DFT results

According to TPSS, Ti$_2$VC$_3$ [Immm] (ε$_{biax}$ = +1% in the (100) plane) has a computed VBM–CBM gap of 0.0 eV.
At the r²SCAN level, NiCu4 [C2/m] (+0.5% biaxial strain in the (100) plane) shows a computed VBM–CBM gap of 0.0 eV. Experimentally, unstrained Cu0.8Ni0.2 (alloy) has a band gap of 0 eV (metallic, no gap).
At the LAK level, wurtzite AlN [P6$_3$mc] (ε$_{biax}$ = -0.75% in the (0001) plane) shows a computed VBM–CBM gap of 5.5 eV. As measured, unstrained AlN (P63mc) has a band gap of 6.28 eV.
According to r²SCAN, GaAl$_2$P$_2$As [Imm2] (sheared by +1.5% between the [001] and [100] axes) has a computed VBM–CBM gap of 1.7 eV.
At the GGA-PBEsol level, Ga$_4$NPAs$_2$ [Amm2] shows a computed VBM–CBM gap of 0.0 eV.
At the GW (G0W0@PBE) level, Al$_5$P$_4$As [I$\bar{4}$] shows a computed VBM–CBM gap of 2.3 eV.
According to PBE0@PBE, 2H-WSe$_2$ [P6$_3$/mmc] has a computed VBM–CBM gap of 1.9 eV. Experiment gives WSe2 (P63/mmc) a band gap of 1.2 eV (indirect).
At the HSE level, SnO2 [P63/mmc] shows a computed VBM–CBM gap of 3.2 eV. Measurements on SnO2 (P42/mnm) find a band gap of 3.6 eV (n-type).
At the GGA-PBE level, MoFeCuMg [P4mm] (using the MoFeCuIn cell parameters) shows a computed VBM–CBM gap of 0.0 eV.
At the WC level, Ta$_4$Nb$_4$As$_3$P$_5$ [Pm] (under uniaxial strain of +1.6% in the [100] direction, other dimensions fixed) shows a computed VBM–CBM gap of 0.0 eV.
According to HSEsol, LaYO$_3$ [P3m1] has a computed VBM–CBM gap of 5.5 eV.
At the GGA-PBE level, PdNiGaAl [P4mm] shows a computed VBM–CBM gap of 0.0 eV.
At the HSE06@PBE level, CsAgMgSe$_2$ [P$\bar{4}$m2] shows a computed VBM–CBM gap of 1.3 eV.
At the SCAN level, ScZnInO$_4$ [R3m] (sheared by +4.5% between the [0001] and [1$\bar{1}$00] axes) shows a computed VBM–CBM gap of 2.1 eV.
At the PW91 level, Li$_3$Ga$_2$ [R$\bar{3}$m] (using the Li$_3$Al$_2$ cell parameters) shows a computed VBM–CBM gap of 0.0 eV.
At the GGA-PBEsol level, Co$_2$GeSi [P2$_1$] (ε$_{biax}$ = -0.5% in the (001) plane) shows a computed VBM–CBM gap of 0.0 eV.
According to optB86b-vdW+U, Mg$_2$ZnO$_3$ [P$\bar{3}$m1] has a computed VBM–CBM gap of 2.7 eV.
At the GGA-PBEsol level, Sr3ZnPtO6 [R-3c] shows a computed VBM–CBM gap of 2.4 eV.
At the r²SCAN level, AlGa$_2$As$_3$ [P3m1] shows a computed VBM–CBM gap of 1.2 eV.
At the HSE level, BiScO3 [R3c] shows a computed VBM–CBM gap of 4.2 eV.
At the r²SCAN level, FeSn [P6/mmm] (using the FeGe cell parameters) shows a computed VBM–CBM gap of 0.0 eV.
At the GGA-PBEsol level, Li2NbBiO6 [R3] (-1.6% uniaxial strain along [1-100]) shows a computed VBM–CBM gap of 1.5 eV.
At the PBE0@PBE level, KLiBi$_2$O$_6$ [R32] shows a computed VBM–CBM gap of 1.5 eV.
At the HSEsol level, Ga$_2$AlN$_3$ [P6$_3$mc] shows a computed VBM–CBM gap of 3.8 eV. Experimentally, Ga2AlN3 (alloy, P63mc) has a band gap of 4.09 eV (film, photoluminescence peak).